Computed values

compound	symmetry	case	experimental value	method	remark	result
L12 VPd3	-	under uniaxial strain of +2.25% in the [111] direction	-	HISS	not the ground state	near-Fermi-level density of states (DOS, window half-width ≈ 0.2 eV) 0.553 states/eV per atom; spin polarization near the Fermi level 21.59 %; largest on-site spin moment 2.608 Bohr magnetons
In4NSb3	Cm, No. 8	-	-	TM	-	near-Fermi-level density of states (DOS, window half-width ≈ 0.2 eV) 0.183 states/eV per atom
B2 PdIn	-	-	-	LAK	-	near-Fermi-level density of states (DOS, window half-width ≈ 0.2 eV) 0.326 states/eV per atom; avg. Fermi velocity vF 10.86 10⁵ m/s
BaAuMg2Si	I4mm	on the lattice of BaAuIn2Si	-	MS2	-	near-Fermi-level density of states (DOS, window half-width ≈ 0.2 eV) 0.397 states/eV per atom
Si2Te	Cmcm	-	-	LDA	-	near-Fermi-level density of states (DOS, window half-width ≈ 0.2 eV) 0.170 states/eV per atom
HfSnSe4	C2/m, No. 12	-	-	BEEF-vdW	-	near-Fermi-level density of states (DOS, window half-width ≈ 0.2 eV) 0.262 states/eV per atom
FeMn3Al4	P4/mmm, No. 123	-	-	LDA	-	near-Fermi-level density of states (DOS, window half-width ≈ 0.2 eV) 0.780 states/eV per atom; spin polarization near the Fermi level -25.52 %; largest on-site spin moment 2.274 Bohr magnetons
B20 nickel monosilicide	-	under uniaxial strain of -1.2% in the [111] direction	-	r²SCAN+rVV10	-	near-Fermi-level density of states (DOS, window half-width ≈ 0.2 eV) 0.307 states/eV per atom
CaCuGa2Ge	I4mm	-	-	r²SCAN	-	near-Fermi-level density of states (DOS, window half-width ≈ 0.2 eV) 0.202 states/eV per atom; orientationally averaged unscreened plasma frequency 5.294 eV; in-plane Drude plasma frequency 6.162 eV; unscreened plasma frequency along c 2.851 eV; orientation-averaged ρλ product 18.20 10⁻¹⁶ Ω m²; ab-plane ρ × λ 13.56 10⁻¹⁶ Ω m²
ScCo3B2	P6/mmm, No. 191	uniaxially strained by +3% along [11-20], zero transverse strain	-	r²SCAN+rVV10	-	near-Fermi-level density of states (DOS, window half-width ≈ 0.2 eV) 0.520 states/eV per atom; strain energy 11.07 meV atom⁻¹; σ_uniaxial (tensile > 0) 11.48 GPa
NiSi2	Fm-3m	+3.6% biaxial strain in the (111) plane	unstrained NiSi2 (Fm-3m): plasma energy = 4.6 eV (Drude fit to optical constants)	r²SCAN	-	near-Fermi-level density of states (DOS, window half-width ≈ 0.2 eV) 0.299 states/eV per atom; avg. Fermi velocity vF 6.596 10⁵ m/s; orientationally averaged unscreened plasma frequency 5.606 eV; in-plane Drude plasma frequency 5.778 eV; unscreened plasma frequency along c 5.247 eV; orientation-averaged ρλ product 12.73 10⁻¹⁶ Ω m²
AgInGa2	Pmm2, No. 25	-	-	LAK	doubtful	near-Fermi-level density of states (DOS, window half-width ≈ 0.2 eV) 0.373 states/eV per atom; avg. Fermi velocity vF 9.850 10⁵ m/s
RhCu2Al	P4/mmm, No. 123	-	-	MS-B86bl	-	near-Fermi-level density of states (DOS, window half-width ≈ 0.2 eV) 0.263 states/eV per atom; avg. Fermi velocity vF 6.784 10⁵ m/s
black phosphorus (P)	-	shear strain of +4.5% between the [100] and [001] directions	-	r²SCAN+rVV10	-	near-Fermi-level density of states (DOS, window half-width ≈ 0.2 eV) 0.018 states/eV per atom; strain energy 7.824 meV atom⁻¹; tangential stress 2.818 GPa
V3Re	P4/mmm, No. 123	-	-	LDA+SOC	-	near-Fermi-level density of states (DOS, window half-width ≈ 0.2 eV) 0.819 states/eV per atom; avg. Fermi velocity vF 4.798 10⁵ m/s
ScCuSn	P6_3mc, No. 186	-	-	r²SCAN	-	near-Fermi-level density of states (DOS, window half-width ≈ 0.2 eV) 0.171 states/eV per atom; orientationally averaged unscreened plasma frequency 1.998 eV; in-plane Drude plasma frequency 2.223 eV; unscreened plasma frequency along c 1.448 eV; orientation-averaged ρλ product 59.85 10⁻¹⁶ Ω m²; ab-plane ρ × λ 49.67 10⁻¹⁶ Ω m²
YZn2Ge	Amm2, No. 38	-	-	r²SCAN+SOC	-	near-Fermi-level density of states (DOS, window half-width ≈ 0.2 eV) 0.326 states/eV per atom
Mo4Si2CN	P-3m1, No. 164	-	-	r²SCAN	-	near-Fermi-level density of states (DOS, window half-width ≈ 0.2 eV) 0.796 states/eV per atom
SrCaAuAg	F-43m	-	-	HSE06	-	near-Fermi-level density of states (DOS, window half-width ≈ 0.2 eV) 0.690 states/eV per atom; avg. Fermi velocity vF 6.430 10⁵ m/s; G_Hill 14.50 GPa; Young's modulus E in the Hill approximation 38.32 GPa; stiffness matrix element C11 57.07 GPa; stiffness matrix element C12 25.15 GPa
Ti2Al	I4/mmm, No. 139	-	-	HISS+SOC	-	near-Fermi-level density of states (DOS, window half-width ≈ 0.2 eV) 0.341 states/eV per atom; avg. Fermi velocity vF 5.719 10⁵ m/s
Zn4Si	I4/m, No. 87	same cell size and shape as Al4Si	-	HSE06	-	near-Fermi-level density of states (DOS, window half-width ≈ 0.2 eV) 0.285 states/eV per atom
MoWO5	Amm2	-	-	r²SCAN-L	-	near-Fermi-level density of states (DOS, window half-width ≈ 0.2 eV) 0.317 states/eV per atom
TiPt4Al3	P4/mmm, No. 123	-	-	LDA	-	near-Fermi-level density of states (DOS, window half-width ≈ 0.2 eV) 0.492 states/eV per atom
Ag4Al3	Immm	+1% biaxial strain in the (001) plane	-	vdW-DF-cx	-	near-Fermi-level density of states (DOS, window half-width ≈ 0.2 eV) 0.276 states/eV per atom
Ga3AlBi3N	Pmm2, No. 25	-	-	LDA	-	near-Fermi-level density of states (DOS, window half-width ≈ 0.2 eV) 0.336 states/eV per atom
V4InSiC2	P-6m2, No. 187	same cell size and shape as V4InGaC2	-	r²SCAN	-	near-Fermi-level density of states (DOS, window half-width ≈ 0.2 eV) 0.607 states/eV per atom
Ge2Sn4SiC	Amm2	-0.8% uniaxial strain along [100]	-	LDA	-	near-Fermi-level density of states (DOS, window half-width ≈ 0.2 eV) 0.149 states/eV per atom; strain energy 0.475 meV atom⁻¹; σ_uniaxial (tensile > 0) -0.701 GPa
MoRh2	Cmcm	-	-	r²SCAN	-	near-Fermi-level density of states (DOS, window half-width ≈ 0.2 eV) 0.701 states/eV per atom
delafossite PtCoO2	-	-	-	AM05	-	near-Fermi-level density of states (DOS, window half-width ≈ 0.2 eV) 0.199 states/eV per atom; avg. Fermi velocity vF 5.591 10⁵ m/s
Ta2W3Ti2	R-3m, No. 166	-	-	r²SCAN+SOC	-	near-Fermi-level density of states (DOS, window half-width ≈ 0.2 eV) 1.149 states/eV per atom
β-gold monoselenide	C2/m, No. 12	under uniaxial strain of +1.5% in the [001] direction	-	optB88-vdW	-	near-Fermi-level density of states (DOS, window half-width ≈ 0.2 eV) 0.145 states/eV per atom
rock salt indium(III) arsenide	Fm-3m, No. 225	(001) biaxial strain, ε = -1%	-	AM05	-	near-Fermi-level density of states (DOS, window half-width ≈ 0.2 eV) 0.565 states/eV per atom; avg. Fermi velocity vF 8.386 10⁵ m/s